W (Pm-3n), -2.4% biaxial strain in the (110) plane by GFN1-xTB (tight binding) -> mean atomic volume 17.3 Å^3/atom [experiment: unstrained W (Pm-3n): volume 16.42 Å³/atom (diffraction)]
PbSnSTe (C2/m) by HSE06 hybrid DFT -> mean atomic volume 29.2 Å^3/atom